With r2SCAN, we obtain for NbSeI (F-43m) a volume of 26.9 Å^3/atom. Measurements on it find a volume of 25.95 Å³/atom (diffraction). Calculations on Ni_{Pt} (site 1 of 2) in Ti6Pt7Al16 (Fm-3m) (sublattice concentration 1/7) with optB86b-vdW (remark: doubtful: it includes the strain energy of another functional's geometry) yield a substitution energy E_sub of 1.00 eV. Calculations on the (010) face of Y2S3 (Pnma) (3.8 Å thick layer) with r2SCAN+D3(BJ) yield a surface energy σ of 0.67 J m-2. With PET-OMat-S (machine-learned potential), we obtain for Ir_{Nb} in Nb3S4 (P63/m) (sublattice concentration 1/12) a substitution energy E_sub of 2.97 eV. Calculations on the (010) face of Sr2Cu (Pnma) (8.6 Å thick layer) with rev-vdW-DF2 yield a computed bandgap energy of 0.00 eV. With HSE06, we obtain for W2CrSe4Te2 (P3m1) (remark: not the ground state; doubtful) a computed maximum bandgap in the neighbourhood of the Fermi energy of 1.170 eV. With HSE06, we obtain for KNa2VSe4 (I-42m) a computed bandgap energy of 1.92 eV. With r2SCAN, we obtain for Cu_{Au} in SrMgAu2Ge2 (C2/m) (sublattice concentration 1/8) (remark: doubtful) a substitution energy E_sub of 0.57 eV. Calculations on RbNa2Au3BiSb (R3m) with PBEsol yield a shear sound speed (polycrystalline) of 1.344 km/s and an elastic Debye temperature θD of 149.1 K. Calculations on neutral V_{Pt} (next to 3 Pt) in La2Pt3Sn (P63/mmc) (36-atom supercell, elemental reference states) with PBEsol yield an E_f of 1.38 eV. Calculations on the (110) surface of Ti3Au5 (P4/mmm) (4.8 Å film) with r2SCAN yield a computed bandgap energy of 0.00 eV. With BEEF-vdW, we obtain for Cu_{Zn} (next to 4 Ta and 8 Zn) in TaZn3 (P4/mmm) (sublattice concentration 1/24) (remark: doubtful: it includes the strain energy of another functional's geometry) a substitution energy E_sub of -0.24 eV. Calculations on the (010) face of Ga3NPAs (Imm2) (7.4 Å thick layer) with SevenNet-0 (machine-learned potential) yield a surface energy σ of 0.43 J m-2. With mBEEF, we obtain for W_{Al} in B2 FeAl (sublattice concentration 1/16) (remark: doubtful: the cells may be in different spin or electronic states, so their differences needn't come from the stated change) a mean density of states in a window of roughly ±0.4 eV centred on EF of 0.551 states/eV per atom, an electron spin polarization in an energy window around EF of -61.65 %, a total spin magnetic moment of the cell of 9.735 μ_B and a highest spin magnetic moment among all atomic sites of 1.397 μ_B. With r2SCAN, we obtain for a neutral Rh interstitial in SrRhGa6 (P4/mmm) (32-atom cell) a mean density of states in a window of roughly ±0.4 eV centred on EF of 0.347 states/eV per atom. Calculations on Ta_{Ti} in TiCoPtAl (I-4m2) (sublattice concentration 1/8) with r2SCAN yield a substitution energy E_sub of 1.18 eV. Calculations on V substituting for Cr (14-fold site) in Cr (Pm-3n) (1 in 32) with HSE06 yield a substitution energy E_sub of -0.20 eV. Calculations on the (11-20) face of Ag5Al3 (R3m) (5.8 Å thick layer) with r2SCAN yield a computed bandgap energy of 0.00 eV. With HSE06, we obtain for the (110) face of Zr2PdAl (P4/mmm) (6.4 Å thick layer) a mean density of states in a window of roughly ±0.2 eV centred on EF of 0.571 states/eV per atom. With HISS, we obtain for the (110) face of NbAu2Zn3 (P4/mmm) (8.1 Å thick layer) a computed bandgap energy of 0.00 eV. With PET-MAD-S 1.6+D3(BJ) (machine-learned potential), we obtain for Zn2HgIn3P3S3 (Cm) a volume of 23.4 Å^3/atom. Calculations on N_{O} (site 2 of 8) in SnGeSi2O8 (Pm) (12.5% N doping) with r2SCAN yield a total spin magnetic moment of the cell of 1 μ_B. With HSE06, we obtain for the (110) face of Mg3ZnAl (C2/m) (4.2 Å thick layer) (remark: doubtful: it includes the strain energy of another functional's geometry) a surface energy σ of 0.71 J m-2. Calculations on Fe6Al2GaB6 (C2/m) with rMS-RPBEl (remark: doubtful: it includes the strain energy of another functional's geometry) yield an enthalpy of formation of -0.34 eV/atom.